Calculated properties

According to r²SCAN+D4, AuS₂Sb (Pm, #6) (remark: doubtful) has a hole effective mass (harmonic mean over directions) of 1.398 m_0.
At the GW (G0W0@PBEsol) level, LaN₂OTa (Pmc2₁, #26) shows a calculated lowest direct band-gap energy E_dir of 2.247 eV. In experiments on LaN2OTa (alloy, Imma), the band gap is 2.0 eV (optical measurement).
According to PET-OMAD-S (machine-learned potential), AsLaRh₂Si (I4mm, #107) has a lowest optical phonon frequency at Γ (imaginary shown as negative) of 115.0 cm-1.
At the DFT (r2SCAN) level, GeInSr (C2/m, #12) shows a ρ(300 K) of 48.0 μΩ-cm.
According to rSCAN, PbGe7 (Pmm2) has a calculated band gap of 0.00 eV.
According to DFT (r2SCAN), SbAsP6 (R3) (remark: doubtful) has an average high-frequency dielectric constant of 16.40 and a zero-frequency electronic refractive index (directional average) of 4.050.
According to PBE0, AcBr₂I (Cmcm, #63) (+3% uniaxial deformation along [010], cell otherwise fixed) has a calculated band gap of 4.51 eV.
At the PET-MAD-S 1.6 (machine-learned potential) level, Cd₄Sr (I4/mmm, #139) (remark: doubtful: it relaxed to a cell whose proportions differ from the given one's by over 8%) shows a ΔHf of -0.28 eV atom⁻¹.
At the SCAN level, LiZnN (lithium zinc nitride) (F4̄3m, #216) (uniaxially strained by -0.5% along [111]) shows a calculated lowest direct band-gap energy E_dir of 1.025 eV. In the lab, unstrained LiZnN (F-43m) shows a band gap of 1.91 eV (at an unstated temperature).
At the SevenNet-0 (machine-learned potential) level, Y3RuZn2 (P4/mmm) shows a volume of 22.0 Å³ per atom.
At the PET-MAD-S 1.6 (machine-learned potential) level, C₂InV₃ (P6₃/mmc, #194) shows a volume of 11.8 Å³ per atom.
According to PBEsol on HSE06 bands with spin–orbit coupling, BGaNP (P3m1, #156) ((101̄0) biaxial strain, ε = -3%) has a mean mobility of electrons over crystal directions at room temperature of 964.9 cm²/(V s), an average electron mobility in the strained plane at room temperature of 981.5 cm²/(V s), a 300 K electron mobility, perpendicular to the plane of strain of 931.5 cm²/(V s), a directionally averaged hole mobility at room temperature of 309.4 cm²/(V s), a μp (∥ strained plane, avg., 300 K) of 349.6 cm²/(V s) and a μh (300 K, perpendicular to the strained plane) of 229.0 cm²/(V s).